{"compound": "ZrPtSi2", "space_group": "No. 31", "system": "+2.4% equibiaxial strain in (010)", "method": "PET-OMat-S (machine-learned potential)", "energy relative to the unstrained cell [meV/atom]": 13.36, "mean in-plane stress, positive in tension [GPa]": 5.339}
{"compound": "Na3Cl2Br", "space_group": "No. 187", "system": "-3% equibiaxial strain in (0001)", "method": "DFT (PBEsol)", "strain normal to the (0001) plane [%]": 1.363}
{"compound": "ordered ZnSe0.5Te0.5", "space_group": "No. 160", "method": "DFT (r2SCAN)", "elastic Debye temperature [K]": 251.0}
{"compound": "BaSrRu2O6", "space_group": "No. 123", "method": "LAK", "density of states within about 0.2 eV of the Fermi level [states/eV per atom]": 0.253, "spin polarisation near the Fermi level [%]": -66.82, "largest spin moment on one atom [μB]": 1.441}
{"compound": "BaLa2MnO5", "space_group": "I4/mcm", "method": "DFT (r2SCAN)", "net magnetic moment [μB per atom]": 0.00}
{"compound": "AlB2N3", "space_group": "No. 186", "system": "+1% equibiaxial strain in (0001)", "method": "DFT (LDA)", "lattice constant a [Å]": 2.752, "lattice constant c [Å]": 13.51, "density [g/cm³]": 3.397, "mean distance to the nearest neighbour [Å]": 1.591, "shortest distance from B to its first shell of neighbours [Å]": 1.511, "longest distance from B to its first shell of neighbours [Å]": 1.675}
{"compound": "LuSi2TaO8", "space_group": "No. 119", "method": "SevenNet-l3i5 (machine-learned potential)", "shear modulus (Hill average) [GPa]": 97.39, "Young's modulus (Hill average) [GPa]": 254.6, "elastic constant C11 [GPa]": 399.8, "elastic constant C12 [GPa]": 80.10, "elastic constant C13 [GPa]": 142.1, "elastic constant C33 [GPa]": 473.7}
{"compound": "Hf3NbO8", "space_group": "Pm-3m", "method": "MACE-MPA-0 (machine-learned potential)", "volume [Å³ per atom]": 10.8}
{"compound": "TiSiC2", "space_group": "No. 186", "method": "MACE-MPA-0 (machine-learned potential)", "volume [Å³ per atom]": 11.9}
{"compound": "TaSbO5", "space_group": "No. 6", "method": "DFT (PBE)", "hole mass (harmonic mean over directions) [m_e]": 2.056, "shear modulus (Hill average) [GPa]": 64.65, "Young's modulus (Hill average) [GPa]": 172.9, "Poisson's ratio (Hill average)": 0.338, "longitudinal speed of sound in a polycrystal [km/s]": 6.403}
{"compound": "AuZnAl", "space_group": "No. 216", "method": "MACE-MPA-0 (machine-learned potential)", "bulk modulus [GPa]": 87}
{"compound": "L11 CuNi", "method": "PW91", "remark": "doubtful", "density of states within about 0.2 eV of the Fermi level [states/eV per atom]": 0.831}
{"compound": "hausmannite (Mn3O4)", "measured": "volume = 11.25 Å³/atom (295 K, diffraction)", "method": "DFT (PBE)", "remark": "not the ground state", "volume [Å³ per atom]": 11.7}
{"compound": "TaCrC2", "space_group": "No. 187", "system": "under an applied pressure of 10 GPa", "method": "r2SCAN+rVV10", "calculated band gap [eV]": 0.00}
{"compound": "NbMoN2", "space_group": "No. 164", "system": "+2% equibiaxial strain in (0001)", "method": "DFT (r2SCAN)", "volume [Å³ per atom]": 10.7}
{"compound": "GeBi3SbTe7", "space_group": "No. 156", "method": "DFT (r2SCAN)", "remark": "doubtful: it includes the strain energy of another functional's geometry", "formation energy [eV per atom]": -0.18}
{"compound": "double perovskite Sr2AlSbO6", "method": "HSE06@PBE", "calculated band gap [eV]": 3.58}
{"compound": "wurtzite CdSe", "space_group": "No. 186", "measured": "bulk modulus = 53 GPa", "method": "PBE+D3(BJ)", "bulk modulus [GPa]": 51}
{"compound": "corundum-type In2O3", "system": "+0.5% equibiaxial strain in (10-10)", "method": "DFT (PBE)", "energy relative to the unstrained cell [meV/atom]": 0.361, "mean in-plane stress, positive in tension [GPa]": 1.091}
{"compound": "CdSnSeTe", "space_group": "No. 160", "method": "MACE-MPA-0 (machine-learned potential)", "lowest optical phonon at the zone centre (negative if imaginary) [cm⁻¹]": 56.27}
{"compound": "NiCu4", "space_group": "No. 12", "system": "+1.5% equibiaxial strain in (001)", "method": "WC", "density of states within about 0.2 eV of the Fermi level [states/eV per atom]": 0.454, "energy relative to the unstrained cell [meV/atom]": 2.881, "mean in-plane stress, positive in tension [GPa]": 2.480}
{"compound": "CuO", "space_group": "No. 216", "system": "under an applied pressure of 1 GPa", "method": "SCAN", "density of states within about 0.2 eV of the Fermi level [states/eV per atom]": 1.060, "mean Fermi velocity [10⁵ m/s]": 3.028}
{"compound": "GeSi2O6", "space_group": "No. 21", "system": "under uniaxial strain of -0.5% in the [001] direction", "method": "DFT (r2SCAN)", "longest distance from Ge to its first shell of neighbours [Å]": 1.726, "mean transverse strain [%]": 0.229}
{"compound": "Ag2PdO2", "space_group": "No. 71", "system": "[010], [001] shear strain component = +0.75%", "method": "PET-MAD-S 1.6 (machine-learned potential)", "energy relative to the unstrained cell [meV/atom]": 0.029, "shear stress [GPa]": 0.078}
{"compound": "vacancy-ordered double perovskite Rb2SnCl6", "space_group": "No. 225", "system": "under uniaxial strain of -1.5% in the [110] direction", "measured": "unstrained Rb2SnCl6 (Fm-3m): volume = 28.94 Å³/atom (diffraction)", "method": "DFT (PBEsol)", "volume [Å³ per atom]": 28.4}
{"compound": "Mg2Zn2SeTe3", "space_group": "No. 42", "method": "DFT (r2SCAN)", "lattice constant a [Å]": 8.664, "lattice constant b [Å]": 8.724, "lattice constant c [Å]": 12.41, "density [g/cm³]": 4.541, "mean distance to the nearest neighbour [Å]": 2.583, "shortest distance from Zn to its first shell of neighbours [Å]": 2.509}
{"compound": "YTaO4", "space_group": "No. 115", "system": "under an applied pressure of 4.5 GPa", "measured": "YTaO4 (C2/c) at ambient pressure: optical gap = 5.0 eV (single crystal, absorption edge from Tauc plots of polarized transmittance)", "method": "hybrid DFT (HSE06)", "calculated smallest direct gap [eV]": 4.344}
{"compound": "Pd2Si", "space_group": "P-62m", "method": "DFT (r2SCAN)", "lowest optical phonon at the zone centre (negative if imaginary) [cm⁻¹]": 38.92}
{"compound": "NbWO4", "space_group": "Cmmm", "system": "+0.8% uniaxial strain along [010]", "method": "DFT (PBEsol)", "longest distance from Nb to its first shell of neighbours [Å]": 2.064, "mean transverse strain [%]": -0.147}
{"compound": "CoZn2O3", "space_group": "No. 36", "system": "NSP calculation", "method": "revTPSS", "calculated band gap [eV]": 0.00}
{"compound": "Ta4O5S5", "space_group": "No. 2", "method": "DFT (PBE)", "volume [Å³ per atom]": 23.9}
{"compound": "Er3Fe4Ge4", "space_group": "Immm", "method": "DFT (PBE)", "volume [Å³ per atom]": 17.0}